| Compound | Space group | System | lab value | Theory | Remark | Calculated band gap [eV] |
|---|---|---|---|---|---|---|
| Mo3Nb5 | #123 | - | - | WC | - | 0.00 |
| SrKSCl | #160 | - | - | DFT-HSE06 | - | 4.28 |
| NbNS | #71 | - | - | DFT-PBEsol | - | 0.00 |
| Zn3ZrY2 | #12 | - | - | BEEF-vdW | - | 0.00 |
| Zn4Rh2ScLa5 | #107 | - | - | DFT-PBEsol | - | 0.00 |
| ordered Hg0.25Cd0.75S0.25Se0.75 | #8 | - | - | DFT (LDA) | - | 0.00 |
| AlCuCo | #107 | -3.6% axial strain in the [110] direction | - | HISS | - | 0.00 |
| Al5N2AsSb2 | R3m | - | - | HISS | doubtful: it relaxed to a cell whose proportions differ from the given one's by over 8% | 0.00 |
| Zn2SnCdTe4 | #12 | (010) biaxial strain, ε = +3% | - | BLYP | - | 0.00 |
| HfZnCu2S4 | #121 | - | - | HSE12s+SOC | - | 2.53 |
| Al4Ga3P7 | #160 | using the Ga3Al4As7 cell parameters | - | DFT-HSE06 | - | 2.22 |
| SnCaO3 | #74 | - | SnCaO3 (Pnma): optical gap 4.44 eV (at an unstated temperature) | SCAN | - | 3.01 |
| IrNiLa2 | #8 | - | - | DFT-HSE06 | - | 0.00 |
| B2Al3P3Sb2 | R3m | - | - | DFT-HSE06 | - | 0.00 |
| AlGaInP3 | #156 | (0001) biaxial strain, ε = +0.5% | - | DFT-HSE06 | - | 1.95 |
| SnLiRbCl6 | #149 | - | - | PBEsol+D3(BJ)+SOC | - | 3.04 |